First-principles data

We ran DFT-PBEsol on SrSF6 [C2, No. 5] (lattice parameters set to BaSF6 values) and found that its total (electronic + ionic) dielectric constant is 11. We ran DFT-PBEsol on TaBiCaBaO6 [Cm, No. 8] (remark: without LO-TO splitting) and found that its highest optical phonon frequency at Γ is 745 cm⁻¹. When AlBN2 [Cm, No. 8] (external pressure of 4.5 GPa) is calculated with rev-vdW-DF2, the average volume per atom is 9 Å³ per atom. When ZrSe2I2 [C2/m, No. 12] (under biaxial strain of -1% in the (001) plane) is calculated with HSE06+D3(BJ) (remark: without LO-TO splitting), the highest optical phonon frequency at Γ is 334 cm⁻¹. When GeIn2S2Te2 [R3m] is calculated with r2SCAN+rVV10, the formation energy per atom is -0.4 eV atom⁻¹. We ran DFT-PBEsol on Zn2MnBa2Sb2O2 [I4/mmm, No. 139] and found that its polycrystalline transverse sound velocity is 2.212 km s⁻¹ and its Debye temperature derived from elastic moduli is 267.9 K. When Ga2Pd2ScBa [P-3m1, No. 164] is calculated with DFT-PBEsol, the electronic DOS in a window of about ±0.2 eV centered on the Fermi energy is 0.720 states/eV per atom, the shear modulus (VRH average) is 17.38 GPa, the Young's modulus (Voigt–Reuss–Hill average) is 48.10 GPa, the C11 is 127.3 GPa, the C12 is 75.28 GPa and the C13 is 41.92 GPa. When Pt3Ru [Pm-3m, No. 221] is calculated with PET-OMat-S (machine-learned potential), the formation energy per atom is 0.1 eV atom⁻¹. We ran BLYP on Ta2BaO6 [P-31m, No. 162] (remark: without LO-TO splitting) and found that its highest optical phonon frequency at Γ is 729 cm⁻¹. We ran DFT-HSE06 on rutile SnO2 (ε_[110] = -0.8%, uniaxial) and found that its wavenumber of the lowest-lying optical phonon at the Brillouin zone centre (negative if imaginary) is 125.3 cm⁻¹. When PtPd3 [R-3m] is calculated with DFT-r2SCAN, the density ρ is 14.24 g/cc, the average distance from each atom to its closest neighbor is 2.761 Å, the unit cell dimension a is 2.761 Å, the cell length c is 27.25 Å and the mean Pd-site bond distance (CN = 12) is 2.766 Å. When CsCl-type ReTi is calculated with DFT-PBEsol, the average volume per atom is 15 Å³ per atom. In the lab, it shows a volume of 15.16 Å³/atom (diffraction). We ran EAM (force field) on Cu2TiPt [Cmmm, No. 65] (remark: doubtful: it relaxed to a cell whose proportions differ from the given one's by over 8%) and found that its wavenumber of the lowest-lying optical phonon at the Brillouin zone centre (negative if imaginary) is 21.16 cm⁻¹. When HgBaSe2 [Amm2, No. 38] (ε_[100] = -1%, uniaxial) is calculated with DFT-HSE06, the theoretical band gap E_g is 2.0 eV. In experiments on unstrained HgBaSe2 (Pmc21), the band gap is 1.56 eV (optical diffuse reflectance spectroscopy). We ran DFT-HSE06 on CdGaPSe [R3m] and found that its unit cell dimension a is 4.025 Å, its cell length c is 20.65 Å, its density ρ is 5.023 g/cc, its average distance from each atom to its closest neighbor is 2.458 Å and its mean bond length at the Ga site for 4-fold coordination is 2.431 Å. We ran PET-OMat-S+D3(BJ) (machine-learned potential) on Al5Ga2Sb7 [R3m, No. 160] and found that its compression modulus is 52 GPa. When Cu3Ir [P6_3/mmc, No. 194] is calculated with DFT-PBEsol, the wavenumber of the lowest-lying optical phonon at the Brillouin zone centre (negative if imaginary) is 59.98 cm⁻¹, the basal-plane resistivity due to electron-phonon scattering at room temperature is 16.69 μΩ cm, the phonon contribution to the c-axis resistivity at room temperature is 17.55 μΩ cm, the λ_e-ph is 0.262 and the 300 K electron mean free path is 5.880 nm. We ran DFT-r2SCAN on PdHf3 [P4/mmm, No. 123] and found that its electronic DOS in a window of about ±0.4 eV centered on the Fermi energy is 0.933 states/eV per atom and its highest phonon frequency at q = 0 for the cell used in the calculation is 155.3 cm⁻¹. We ran DFT-r2SCAN on ordered In0.25Al0.75Sb0.5P0.5 [P3m1, No. 156] (ε_[1-100] = +1%, uniaxial) and found that its average volume per atom is 26 Å³ per atom. We ran DD-RSH-CAM on KN3 [P4/mmm, No. 123] and found that its theoretical lowest direct band-gap energy E_dir is 7.298 eV. When Al2InNSb2 [Imm2, No. 44] is calculated with LAK, the electronic DOS in a window of about ±0.2 eV centered on the Fermi energy is 0.037 states/eV per atom. We ran DFT-HSE06 on AlCuI4 [I-4, No. 82] (remark: doubtful) and found that its hole effective mass (harmonic mean over directions) is 1.396 m_0. When AuTa4SiC2 [P-6m2, No. 187] is calculated with DFT-PBEsol, the room-temperature resistivity is 40 μΩ cm. When Nb6Cr [C2/m] (+0.5% uniaxial strain along [100]) is calculated with r2SCAN+rVV10, the electronic DOS in a window of about ±0.2 eV centered on the Fermi energy is 1.211 states/eV per atom, the E(ε) − E(0) is 0.110 meV per atom and the uniaxial stress σ (positive in tension) is 0.335 GPa.